Crystal & Symmetry & System & Theory & Result & measured \\
\hline
rhombohedral ordered Ga1.5Al0.5O3 & R3 & - & HSEsol & calculated maximum bandgap in the neighbourhood of the Fermi energy 5.192 eV; calculated occupied-unoccupied gap 5.192 eV & Ga1.5Al0.5O3 (alloy, monoclinic beta, C2/m): band gap 5.15 eV (film, XPS energy loss onset) \\
rhombohedral sodium bismuth telluride (NaBiTe2) & R-3m & (11-20) facet, slab thickness = 4.5 Å & SevenNet-l3i5 (machine-learned potential) & surface energy γ 0.16 J/m² & - \\
R8 germanium & - & neutral monovacancy (site 1 of 2), biaxially strained by +1% in the (0001) plane, supercell of 32 atoms, pure-element chemical potentials & Tersoff (force field) & energy of formation 2.24 eV & - \\
monoclinic ordered Hf0.75Zr0.25STe & Cm & - & PBE+D3(BJ) & N(E) within ~0.4 eV of E_F 0.205 states/eV per atom & - \\